DFT results

At the mBEEF level, a neutral O vacancy defect (VO) (site 1 of 2) in rhombohedral SnAl2ZnO6 (space group R3) (40-site supercell, all Δμ = 0 relative to the elemental phases) (remark: doubtful: it includes the strain energy of another functional's geometry) shows a formation energy E_f of 5.67 eV. According to r2SCAN, the (010) monoclinic Al2Ga2NP3 surface (space group Cm) (film thickness 3.7 Å) has a surface energy per unit area of 0.66 J/m². At the HSE06 level, a neutral Ca vacancy defect (VCa) in johachidolite AlCaB3O7 (48-atom host supercell) shows a computed widest band gap in the vicinity of the Fermi level of 6.791 eV, a computed ε(lowest unoccupied) − ε(highest occupied) of 0.000 eV, a net μ_spin per cell of 2 μB and a largest atomic spin magnetic moment of 0.265 μB. At the HSE06 level, the (100) monoclinic NbTiSi4 surface (space group C2/m) (film thickness 6.8 Å) shows a computed VBM–CBM gap of 0.00 eV. At the r2SCAN+SOC level, a neutral Ti vacancy defect (VTi) (site 3 of 4) in trigonal NbTi4ZrN6 (space group P3m1) (48-atom host supercell) (remark: doubtful: the cells may differ in a second way, such as a distortion that only some of them made, so their differences needn't come from the stated change) shows an average DOS within approximately ±0.4 eV of the Fermi level of 0.369 states/eV per atom. At the HSE06 level, monoclinic HgCu2SiSeSTe2 (space group Cm) shows a computed VBM–CBM gap of 1.10 eV. According to HSEsol, Mn incorporated on the Sc sublattice (MnSc) in monoclinic AuScCaTe3 (space group P21/m) (substitution level 1/4) (remark: doubtful: the moment doesn't fit the electron count, so bands are partly filled on this k-mesh) has a computed widest band gap in the vicinity of the Fermi level of 0.449 eV, a computed ε(lowest unoccupied) − ε(highest occupied) of 0.000 eV, a net μ_spin per cell of 4.75 μB and a largest atomic spin magnetic moment of 4.556 μB. At the HISS level, monoclinic EuRbAsS3 (space group P21/c) shows a computed widest band gap in the vicinity of the Fermi level of 3.006 eV, a computed ε(lowest unoccupied) − ε(highest occupied) of 3.006 eV and a largest atomic spin magnetic moment of 6.943 μB. Experimentally, it has a band gap of 2.0 eV. According to HSE06, the (11-20) rhombohedral SnPb3S3Se surface (space group R3m) (film thickness 8.4 Å) has a ⟨dNN⟩ of 2.705 Å, a vertical distance between the film's topmost and bottommost nuclei of 6.690 Å and a minimum atomic pair distance r_min of 2.580 Å. At the HISS+SOC level, a free-standing 2D crystal of rhombohedral Zr2HfS3Se3 (space group R3) (1L) shows a conduction-band effective mass of 0.43 m₀. According to vdW-DF3-opt2, HgZn2Te3 (space group Imm2) has an average volume per atom of 30.8 Å^3/atom. At the r2SCAN level, orthorhombic ordered Sc0.6In0.2Ga0.2N (space group Imm2) shows a lattice constant a of 3.163 Å, a cell length b of 4.525 Å and a lattice parameter c of 15.77 Å. At the rVV10 level, a free-standing 2D crystal of monoclinic MnCrSe4 (space group P2/m) (1L) shows a workfunction of 5.57 eV. According to PBEsol, ZnSe (space group Pmmn) has a formation energy per atom of -0.57 eV per atom. In experiments on ZnSe (F-43m), the formation enthalpy is -38 kcal/mol, or -0.824 eV/atom (298 K). According to r2SCAN+rVV10, the (100) tetragonal CoLaGeN surface (space group P4/nmm) (film thickness 3.8 Å) has a magnetic moment of 0.25 μ_B/atom. According to LDA, a sheet of BiSbSeTe2 (remark: doubtful) has an electron affinity χ of 4.82 eV. According to r2SCAN+rVV10, Bi incorporated on the Ge sublattice (BiGe) in monoclinic SnSrGeO5 (space group C2/c) (substitution level 1/4) has a net μ_spin per cell of 1 μB and a largest atomic spin magnetic moment of 0.216 μB. According to HSE12, the (100) Ruddlesden-Popper SnBa2O4 surface (space group I4/mmm) (film thickness 6.2 Å) has a computed VBM–CBM gap of 3.47 eV. According to r2SCAN, a neutral O vacancy defect (Va_O) in rhombohedral VTiO3 (space group R3c) (40-atom host supercell) has a mean outward relaxation of the nearest neighbours around the defect of -0.034 Å and a maximum host-atom displacement of 0.113 Å. According to HSE06, monoclinic SnY4SbSeS (space group P2/m) has an average DOS within approximately ±0.4 eV of the Fermi level of 0.253 states/eV per atom, a G_Hill of 43.34 GPa, a Hill Young's modulus EH of 107.4 GPa, a maximum zone-centre phonon frequency ω_max of the modelled cell of 224.5 1/cm, an enthalpy of mixing ΔH_mix from the P2/m end members Y4SnSbSe2 and Y4SnSbS2 of 0.969 meV/atom and a Poisson's ratio (Hill) of 0.239. According to r2SCAN+D4, S substituting for N (site 3 of 3) in B3N2P (space group C222) (1 in 8) has an energy of substitution of 3.72 eV. At the r2SCAN+SOC level, Cl incorporated on the S sublattice (ClS) in monoclinic Sc4PSe2S (space group P2/m) (substitution level 1/4) (remark: doubtful: it includes the strain energy of another functional's geometry) shows an energy of substitution of 1.63 eV. At the HSE06 level, Sb incorporated on the Ge sublattice (SbGe) (site 2 of 2) in tetragonal Y8Ge5S (space group I-4) (substitution level 1/10) shows an energy of substitution of -0.34 eV. At the DSH level, a neutral Cd self-interstitial (Cd_i) in monoclinic ordered Cd0.25Zn0.75O (space group P21) (32-atom host supercell) shows a computed widest band gap in the vicinity of the Fermi level of 1.432 eV and a computed ε(lowest unoccupied) − ε(highest occupied) of 1.432 eV. When Cd0.25Zn0.75O (alloy, P63mc) is measured, the band gap is 2.46 eV (film, near-band-edge luminescence).